Calculated properties

Q: What does vdW-DF2 give for the (110) surface of K2VBr6 in C2/m (11.7 Å film)?
A: The maximum site-projected spin moment is 1.263 μB.

Q: What does HSE12 give for Mg₁₄MnGa in P6̄m2?
A: The maximum site-projected spin moment is 4.701 μB.

Q: What does rMS-RPBEl give for Mg6VFeO8 in P4/mmm?
A: The maximum site-projected spin moment is 3.492 μB.

Task: estimate the PBEsol+U result for NiWO₄ in P2/c (remark: not the ground state).
Answer: maximum site-projected spin moment 1.772 μB
In the lab, it shows an ordered moment of 2.25 μB (single crystal, for Ni, single-crystal neutron diffraction).

Task: estimate the HSE12 result for the (101) surface of FeBi2 in I4/mcm (4.4 Å film) (remark: doubtful: the result may have an error that comes from the set-up or the analysis).
Answer: maximum site-projected spin moment 3.139 μB

Task: estimate the Hartree-Fock result for the point defect In(Hg) in Mg₃HgTe₄ in P4̄3m (1 in 4).
Answer: maximum site-projected spin moment 0.300 μB

Task: estimate the DFT (r2SCAN) result for Ba₂RuInO₆ in Fm3̄m (remark: not the ground state).
Answer: maximum site-projected spin moment 1.759 μB

Task: estimate the DD-r2SCANH result for Ca substituting for Cu (site 1 of 5) in Cu2WO4 in P-1 (1 in 8) (remark: doubtful: the result may have an error that comes from the set-up or the analysis).
Answer: maximum site-projected spin moment 0.338 μB

Q: What does DFT (r2SCAN) give for the point defect Nb(Si) in β-Mg₂SiO₄ (1 in 4) (remark: doubtful: two programs disagree under PBEsol)?
A: The maximum site-projected spin moment is 0.713 μB.

Q: What does hybrid DFT (HSE06) give for BaMoF₆ in R3̄?
A: The maximum site-projected spin moment is 1.738 μB.

Q: What does AM05 give for the (110) surface of Cs2RuCl6 in Fm-3m (7.2 Å film)?
A: The maximum site-projected spin moment is 1.349 μB.

Q: What does r2SCAN+D3(BJ) give for Cu substituting for Au in AuF2 in Cmce (1 in 8)?
A: The maximum site-projected spin moment is 0.672 μB.

Q: What does PBE0-1/3 give for MnPtS₄ in P2/m?
A: The maximum site-projected spin moment is 3.640 μB.

Task: estimate the hybrid DFT (HSE06) result for LaCrOSe2 in C2/m.
Answer: maximum site-projected spin moment 3.120 μB

Q: What does r2SCAN+D3(BJ) give for the point defect S(Br)⁰ in AlSBr in C2/m (36-atom cell)?
A: The maximum site-projected spin moment is 0.325 μB.

Q: What does DFT (LDA) give for α-Cu3V2O8 in P-1?
A: The maximum site-projected spin moment is 0.589 μB.

Task: estimate the DFT-PBEsol result for Ni4B4ClF19 in C2 (remark: not the ground state).
Answer: maximum site-projected spin moment 1.698 μB

Q: What does PBEsol+U give for Ca₂MnO₄ in Pbam?
A: The maximum site-projected spin moment is 3.194 μB.
In the lab, Ca2MnO4 (I41/acd) shows an ordered moment of 2.6 μB (for Mn, 1.5 K, neutron powder diffraction).

Task: estimate the rVV10 result for K₂FeGeTe₄ in I4̄2m.
Answer: maximum site-projected spin moment 3.205 μB

Q: What does r2SCAN+rVV10 give for the point defect Cd(Ir) in Cs₂KIrF₆ in Fm3̄m (1 in 4) (remark: doubtful: the run may have ended in a false, metastable or unconverged electronic or spin state)?
A: The maximum site-projected spin moment is 0.205 μB.

Task: estimate the HISS result for a sheet of low-temperature CrI₃ (1 layer).
Answer: maximum site-projected spin moment 3.367 μB

Q: What does hybrid DFT (HSE06) give for the (11-20) surface of CaPuO4 in R-3m (5.8 Å film)?
A: The maximum site-projected spin moment is 2.763 μB.

Q: What does BLYP give for the (112̄0) face of SrFeO₆I in P312 (7.8 Å film) (remark: not the ground state)?
A: The maximum site-projected spin moment is 2.918 μB.

Q: What does DFT (r2SCAN) give for the (001) face of Mo₄AlS₈ in I4̄m2 (4.8 Å film)?
A: The maximum site-projected spin moment is 0.200 μB.